Simulation summary

PBEsol gives W2PdPtNi2 [P4mm] a volume per atom of 14 Å³/atom.
r2SCAN+D3(BJ) predicts that Sn2CdS3 [Cmmm] (Cmmm order) has a volume per atom of 23 Å³/atom.
When YCl3 (C2/m) is measured, the volume is 31.05 Å³/atom (diffraction). vdW-DF predicts that YCl3 [Pmmn] has a volume per atom of 28 Å³/atom.
SCAN predicts that GeSiO4 [P-421m] ((001) biaxial strain, ε = -0.8%) has a volume per atom of 8 Å³/atom.